hexagonal AsS in P6₃/mmc | DFT (r2SCAN) | computed VBM–CBM gap: 0.0 eV [lab value: AsS (realgar, P21/c): band gap = 2.5 eV]
orthorhombic Mo₆Ta₅Nb in Immm, +1.8% shear, axes [001] and [010] | hybrid DFT (HSE06) | computed VBM–CBM gap: 0.0 eV
Ge3Si3C2 in Pm, +1% biaxial strain in the (001) plane | hybrid DFT (HSE06) | computed VBM–CBM gap: 0.0 eV
C6H8Al2O4 in P-1, -1% uniaxial strain along [001] | rMS-RPBEl | computed VBM–CBM gap: 3.1 eV
orthorhombic Tl₂O₂ClBr in Pmm2 | GW (G0W0@HSE06) | computed VBM–CBM gap: 2.1 eV
triclinic C₅H₅NTe₃ in P1̄, under 3 GPa | PBE0-1/3 (remark: doubtful) | computed VBM–CBM gap: 1.8 eV
orthorhombic Ga₂Ru in Fddd | SCAN | computed VBM–CBM gap: 0.3 eV [lab value: band gap = 0.36 eV (polycrystal, 95% dense, Arrhenius fit of resistivity above 500 K)]
orthorhombic Ni₂Ti₄Si₃Ge in Amm2 | HSEsol | computed VBM–CBM gap: 0.0 eV